First-principles data

PbSeO4 [P21/c]
functional: HSEsol
calculated widest gap near the Fermi level: 5.017 eV
calculated gap between filled and empty levels: 5.017 eV
lab value: band gap 4.3 eV (powder, diffuse reflectance)